Calculated properties

formula  symmetry  case  method  remark  result  measured
FeLaO₃  R3̄c  under 3 GPa  PBE  -  electronic density of states near the Fermi level (within about 0.2 eV) 0.559 states/eV per atom; spin polarization near the Fermi level -60.07 %; maximum atom-resolved spin moment 2.454 μB  FeLaO3 (orthorhombic perovskite, Pnma) at ambient pressure: ordered moment 3.9 μB (for Fe)
Al₄Ni₃  C2/m  under biaxial strain of +2.4% in the (100) plane  PBEsol  -  electronic density of states near the Fermi level (within about 0.2 eV) 0.498 states/eV per atom; energy relative to the unstrained structure 4.946 meV per atom; mean in-plane stress σ_∥ (positive = tensile) 2.339 GPa  -
MgPtAs2  R3m  -  PBE  -  electronic density of states near the Fermi level (within about 0.2 eV) 0.586 states/eV per atom; Fermi velocity averaged over the Fermi surface 4.578 10⁵ m/s  -
SnTiSe₂Te₂  -  two-dimensional crystal, with the lattice vectors of HfSnSe₂Te₂  PBE  -  electronic density of states near the Fermi level (within about 0.2 eV) 0.332 states/eV per atom  -
SnGe₄Pb  P3m1  -  PBE  -  electronic density of states near the Fermi level (within about 0.2 eV) 0.119 states/eV per atom; Hill shear modulus 25.26 GPa; E_VRH 63.52 GPa; c11 79.75 GPa; c12 25.61 GPa; c13 24.31 GPa  -
MoNbCN  P3m1  -  PBEsol  -  electronic density of states near the Fermi level (within about 0.2 eV) 0.294 states/eV per atom; Fermi velocity averaged over the Fermi surface 3.436 10⁵ m/s  -
Ga₂RuLi  Fm3̄m  -  r2SCAN  -  electronic density of states near the Fermi level (within about 0.2 eV) 0.391 states/eV per atom; Fermi velocity averaged over the Fermi surface 7.402 10⁵ m/s  -
Pb2ZrNbO6  I4mm  -  PBEsol  -  electronic density of states near the Fermi level (within about 0.2 eV) 0.372 states/eV per atom  -
murashkoite (FeP)  -  under biaxial strain of +3% in the (010) plane  r2SCAN  doubtful  electronic density of states near the Fermi level (within about 0.2 eV) 0.054 states/eV per atom  -
PbCuBaO₄  I4mm  under biaxial strain of +2.25% in the (100) plane  PBEsol  -  electronic density of states near the Fermi level (within about 0.2 eV) 0.407 states/eV per atom; energy relative to the unstrained structure 6.094 meV per atom  -
TaMnPSb  P3m1  under 2 GPa  r²SCAN+rVV10  -  electronic density of states near the Fermi level (within about 0.2 eV) 0.440 states/eV per atom; Fermi velocity averaged over the Fermi surface 3.139 10⁵ m/s; spin polarization near the Fermi level -36.89 %; maximum atom-resolved spin moment 2.564 μB  -
PdPt₅Ge₂Si  Amm2  under 3 GPa  LDA  -  electronic density of states near the Fermi level (within about 0.2 eV) 0.218 states/eV per atom  -
Mg₂Ag₂CO  R3m  -  PW91  -  electronic density of states near the Fermi level (within about 0.2 eV) 0.231 states/eV per atom  -
BiBa₄Sb  I4mm  under biaxial strain of -1% in the (001) plane  r2SCAN  doubtful  electronic density of states near the Fermi level (within about 0.2 eV) 0.450 states/eV per atom  -
Al₄AgNi₂Cu  P4/mmm  -  LDA  -  electronic density of states near the Fermi level (within about 0.2 eV) 0.223 states/eV per atom  -
Ni₃Co  R3̄m  -1.5% strain along the [0001] axis, no transverse cell relaxation  LDA  -  electronic density of states near the Fermi level (within about 0.2 eV) 1.268 states/eV per atom; Fermi velocity averaged over the Fermi surface 2.818 10⁵ m/s; spin polarization near the Fermi level -72.12 %; maximum atom-resolved spin moment 1.558 μB  unstrained Ni3Co (Fm-3m): ordered moment 1.9 μB (for Co, neutron diffraction)